| Formula | Symmetry | Case | Functional | Remark | Result | experiment |
|---|---|---|---|---|---|---|
| M-GdTaO4 | - | substitutional Pt on the Ta site, 1 of 4 replaced | HISS | - | calculated widest gap near the Fermi level 2.091 eV; calculated gap between filled and empty levels 2.054 eV; net spin moment of the cell 29 μB; largest spin moment on one atom 6.940 μB | - |
| hexagonal HfPo | P6_3/mmc | (11-20) slab, 7.4-Å-thick slab | r2SCAN meta-GGA | - | density of states within about 0.4 eV of the Fermi level 0.505 states/eV per atom | - |
| orthorhombic Ca2LaIr | Pnma | (110) slab, 8.9-Å-thick slab | HSE06 hybrid DFT | - | calculated band gap 0.00 eV | - |
| monoclinic Ca2Pd2Cu | C2/m | substitutional Pt on the Pd site, 1 of 12 replaced | OFR2 | doubtful: it includes the strain energy of another functional's geometry | substitution energy -0.58 eV | - |
| monoclinic Zn3In2Ge3N8 | Pm | neutral vacancy on the N sublattice (site 2 of 8), 32-atom supercell, referenced to the pure elements | HSE06 hybrid DFT | doubtful: it includes the strain energy of another functional's geometry | defect formation energy 3.19 eV | - |
| cubic Co2GaGe | Fm-3m | (110) slab, 4.0-Å-thick slab | DFT (PBEsol) | - | mean distance to the nearest neighbour 2.460 Å; distance between the film's outermost nuclei 2.422 Å; shortest distance between two atoms 2.442 Å | - |
| monoclinic Ag2GeTe3 | Cc | substitutional Si on the Ge site, 1 of 6 replaced | PBE0 | doubtful | calculated widest gap near the Fermi level 1.139 eV; calculated gap between filled and empty levels 1.139 eV | undoped Ag2GeTe3 (phase not stated): band gap 0.25 eV (electrical) |
| tetradymite-type Bi2Te2Se | R-3m | Re substituting for Bi, 1 in 14 | r2SCAN+rVV10 | - | net spin moment of the cell 2 μB; largest spin moment on one atom 1.458 μB | - |
| tetragonal CoSn2 | I4/mcm | substitutional Ta on the Co site, 1 of 8 replaced | HSE06 hybrid DFT | - | density of states within about 0.4 eV of the Fermi level 0.340 states/eV per atom | - |
| tetragonal Pb2TiNbO6 | P4/mmm | substitutional Sb on the Pb site, 1 of 8 replaced | DFT-LDA | doubtful: it includes the strain energy of another functional's geometry | substitution energy 1.78 eV | - |
| tetragonal SrPdAgAs2 | P4/nmm | (100) slab, 8.8-Å-thick slab | HSE06 hybrid DFT | - | density of states within about 0.2 eV of the Fermi level 0.253 states/eV per atom | - |
| trigonal BiSb5Te9 | P3m1 | neutral vacancy on the Te sublattice (site 1 of 9), 45-atom supercell, referenced to the pure elements | rev-vdW-DF2 | - | defect formation energy 1.50 eV | - |
| orthorhombic Co2VSiGe | Cmcm | - | HSE06 hybrid DFT | doubtful: the cells may be in different spin or electronic states, so their differences needn't come from the stated change | net moment 0.74 μB per atom | - |
| tetragonal CaCuBi | P4/nmm | (100) slab, 11.3-Å-thick slab | r2SCAN meta-GGA | - | work function 3.17 eV | - |
| orthorhombic V3Mn4Ga | Pmmm | substitutional Hg on the Ga site, 1 of 4 replaced | r2SCAN meta-GGA | doubtful | density of states within about 0.4 eV of the Fermi level 0.452 states/eV per atom; spin polarisation near the Fermi level 17.01 %; net spin moment of the cell 19.17 μB; largest spin moment on one atom 3.260 μB | - |
| monoclinic Ba4As2ClI | P2/m | substitutional Se on the Cl site, 1 of 4 replaced | r2SCAN meta-GGA | - | net spin moment of the cell 1 μB; largest spin moment on one atom 0.353 μB | - |
| Ag9Zn2Al | P4/mmm | neutral Ag vacancy (site 3 of 4), 24-atom cell | r2SCAN+D3(BJ)-ATM+SOC | - | density of states within about 0.4 eV of the Fermi level 0.279 states/eV per atom | - |
| monoclinic Sc2CuGa2 | C2/m | (010) slab, 8.2-Å-thick slab | r2SCAN meta-GGA | - | work function 3.93 eV | - |
| orthorhombic LaCoC2 | Amm2 | substitutional Ni on the Co site, 1 of 8 replaced | HSE06 hybrid DFT | - | substitution energy -0.80 eV | - |
| hexagonal Mg2PtSn | P6_3/mmc | (11-20) slab, 11.5-Å-thick slab | HSE06 hybrid DFT | doubtful: it includes the strain energy of another functional's geometry | surface energy 0.92 J/m² | - |
| Heusler Rh2CuSn | Fm-3m | substitutional Pt on the Rh site, 1 of 16 replaced | DFT (PBEsol) | - | density of states within about 0.4 eV of the Fermi level 0.411 states/eV per atom | - |
| cubic inverse perovskite Ca3GeO | - | substitutional P on the O site, 1 of 8 replaced | DFT (PBEsol) | - | substitution energy 6.11 eV | - |
| monoclinic Fe8Co2Si | C2/m | (001) slab, 11.9-Å-thick slab | r2SCAN+rVV10 | - | net moment 2.29 μB per atom | - |
| orthorhombic IrCo6Ni5 | Immm | (001) slab, 5.2-Å-thick slab | DFT (PBEsol) | - | density of states within about 0.2 eV of the Fermi level 1.723 states/eV per atom; spin polarisation near the Fermi level -61.36 %; largest spin moment on one atom 1.897 μB | - |
| monoclinic Na2PtO3 | C2/m | - | r2SCAN meta-GGA | - | volume 11.2 Å³ per atom | Na2PtO3 (C2/c): volume 11.23 Å³/atom (diffraction) |
| rhombohedral AgNCO | R-3 | substitutional Co on the Ag site, 1 of 6 replaced | DFT (PBEsol) | - | net spin moment of the cell 2 μB; largest spin moment on one atom 1.680 μB | - |
| Pt2Al | - | film, in (100) orientation,, about 11 Å thick, with palladium in place of the outermost platinum | HSE06 hybrid DFT | - | work function 4.35 eV | - |
| cubic TiPtCu4 | F-43m | substitutional Sc on the Ti site, 1 of 4 replaced | HISS | - | density of states within about 0.4 eV of the Fermi level 0.357 states/eV per atom | - |
| Heusler FeCo2Ge | Fm-3m | substitutional Mg on the Co site, 25% Mg doping | DFT-LDA | - | density of states within about 0.4 eV of the Fermi level 1.079 states/eV per atom; spin polarisation near the Fermi level -43.95 %; net spin moment of the cell 6.002 μB; largest spin moment on one atom 2.120 μB | - |
| La2IrRh2Hg | C2/m | - | r2SCAN meta-GGA | - | energy of formation -0.59 eV per atom | - |
| rhombohedral Ni3Au2In2 | R-3m | - | r2SCAN+rVV10 | - | density of states within about 0.2 eV of the Fermi level 0.545 states/eV per atom | - |
| trigonal Fe4Ir7Ni | P-3m1 | substitutional Ru on the Fe site (site 1 of 2), 25% Ru doping | r2SCAN meta-GGA | - | density of states within about 0.4 eV of the Fermi level 0.950 states/eV per atom; spin polarisation near the Fermi level -14.73 %; net spin moment of the cell 10.79 μB; largest spin moment on one atom 3.100 μB | - |